First-principles data

Within WC, the (110) facet of half-Heusler TaFeSb (14.7 Å thick layer) (remark: doubtful) is found to have a theoretical band gap of 0.00 eV. In the lab, bulk TaFeSb (F-43m) shows a band gap of 0.53 eV (room-temperature FTIR reflectance).

Within PBE0@PBE, an isolated sheet of rhombohedral WSeTe (space group R3m) (number of layers: 2) is found to have a theoretical band gap of 1.88 eV.

HfZrNb2W2 (space group Pmma) was studied in DFT-LDA, where its theoretical band gap equals 0.00 eV.

Within GLLB-SC, BaSrTi2O6 (space group I4mm) is found to have a theoretical band gap of 3.88 eV. Measurements on Ba0.5Sr0.5TiO3 (alloy, Pm-3m) find an optical gap of 3.2 eV (film, spin-coated at 8000 rpm on Si, annealed at 850 C, Tauc plot from reflectance).

The (110) facet of cubic sodium monosulfide (space group Fm-3m) (6.8 Å thick layer) was studied in HSE06@PBE, where its theoretical band gap equals 3.05 eV.

tetragonal ordered Cs0.25K0.75 (space group P4/mmm) was studied in GGA-PBE, where its theoretical band gap equals 0.00 eV.

Within rev-vdW-DF2, the (001) surface of Sr2PdO3 (space group Immm) (19.1 Å film) is found to have a theoretical band gap of 0.18 eV.

orthorhombic In2SiGeO7 (space group Imma) was studied in r²SCAN0, where its theoretical band gap equals 4.09 eV.

LaSbO4 (space group Pbcn) was studied in PBE+D3, where its theoretical band gap equals 2.69 eV.

Within GGA-PBE, the (110) facet of cubic lanthanum(III) hydride (space group Fm-3m) (7.9 Å thick layer) is found to have a theoretical band gap of 1.08 eV. Measurements on bulk LaH3 (Fm-3m) find an optical gap of 1.87 eV.

Within HSE06@PBE, the (11-20) facet of trigonal InAl2As3 (space group P3m1) (4.1 Å thick layer) is found to have a theoretical band gap of 2.46 eV.

Within PBEsol+U, tetragonal Sr2PbTiO6 (space group I4/m) is found to have a theoretical band gap of 1.81 eV.

orthorhombic Sn2Hf3GeSi2O16 (space group Pmm2) was studied in HSE06@PBE, where its theoretical band gap equals 4.03 eV.

An isolated sheet of monoclinic PbGeSi6C6Sn2 (space group Pm) (number of layers: 2) was studied in DFT-LDA, where its theoretical band gap equals 0.00 eV.

AgCrSTe (space group Cm) was studied in HSEsol (remark: doubtful: so small a gap may close between the k-points), where its theoretical band gap equals 0.08 eV.

Within HSE06@PBE, Cd2SeTe (space group P3m1) is found to have a theoretical band gap of 0.86 eV.